formula	space group	functional	result	measured
BaBr2Cl4	#97	DFT-HSE06	computed min. direct gap 3.33 eV	-
K2PdI4	P4/mmm	DFT-HSE06	computed min. direct gap 2.02 eV	-
K2GeO3	#36	DFT-HSE06	computed min. direct gap 5.03 eV	-
Li2HfBr6	C2/m	r²SCAN+rVV10	computed min. direct gap 3.35 eV	-
carbon nitride imide (C2HN3)	-	DFT-HSE06	computed min. direct gap 6.44 eV	-
CsTeSe3	#14	DFT-HSE06	computed min. direct gap 0.95 eV	-
ZnCN2	#119	DFT-HSE06	computed min. direct gap 4.96 eV	-
Sn2TeCl2	#164	DFT-HSE06	computed min. direct gap 1.86 eV	-
yttrium bismuth tungsten oxide YBiWO6	#5	DFT-HSE06	computed min. direct gap 3.51 eV	-
Ga2SiO5	#58	DFT-r2SCAN	computed min. direct gap 4.20 eV	-
copper nitride Cu3N	#221	DFT-HSE06	computed min. direct gap 1.61 eV	Cu3N (cubic anti-ReO3, Pm-3m): smallest direct gap = 1.68 eV (film, 300 K, FTIR transmission and reflection)
KNaTiO3	Cmcm	DFT-HSE06	computed min. direct gap 5.46 eV	-
cesium potassium bismuth fluoride CsK2BiF6	#47	DFT-HSE06	computed min. direct gap 6.35 eV; mass density 4.49 g cm⁻³; decomposition energy (negative if stable) 76 meV/atom	-
Ga2GeS5	#44	DFT-r2SCAN	computed min. direct gap 1.65 eV	-
thallium copper telluride TlCuTe	#198	r²SCAN+rVV10	computed min. direct gap 1.26 eV	-
sodium protactinium oxide NaPaO3	#62	DFT-HSE06	computed min. direct gap 5.08 eV	-
gallium aluminum phosphide Ga2AlP3	#36	DFT-HSE06	computed min. direct gap 2.51 eV	-
cadmium gallium iodide CdGa2I8	#147	DFT-HSE06	computed min. direct gap 2.15 eV	-
Tl5O2Cl	Pm	DFT-HSE06	computed min. direct gap 1.30 eV; mass density 8.26 g cm⁻³; decomposition energy (negative if stable) 53 meV/atom	-
SrGeB2O6	#1	DFT-HSE06	computed min. direct gap 6.58 eV	-
Sr3As2O2Te4	#5	DFT-HSE06	computed min. direct gap 2.01 eV	-
sodium lithium aluminum telluride NaLiAl2Te4	#82	DFT-HSE06	computed min. direct gap 3.22 eV	-
sodium thallium yttrium oxide Na2TlYO4	#10	DFT-r2SCAN	computed min. direct gap 1.74 eV	-
LiLa2TaO6	R-3	DFT-HSE06	computed min. direct gap 5.86 eV; mass density 7.36 g cm⁻³; decomposition energy (negative if stable) 35 meV/atom	-